Computed values

According to PET-OMAD-S (machine-learned potential), In2Te3 in R-3c has a mean atomic volume of 32.0 Å^3/atom. Measurements on In2Te3 (F-43m) find a volume of 35.18 Å³/atom (diffraction).

According to r2SCAN+rVV10, Hf3Nb3CoSb2 in P-62m, no. 189 has a mean atomic volume of 19.0 Å^3/atom.

According to r2SCAN+D3(BJ), ordered ZnTe0.25Se0.75 in R-3m, no. 166 has a mean atomic volume of 24.2 Å^3/atom.

According to HSE06 hybrid DFT, ordered Ba2HgAs1.5P0.5 in Cm, no. 8 has a mean atomic volume of 32.1 Å^3/atom.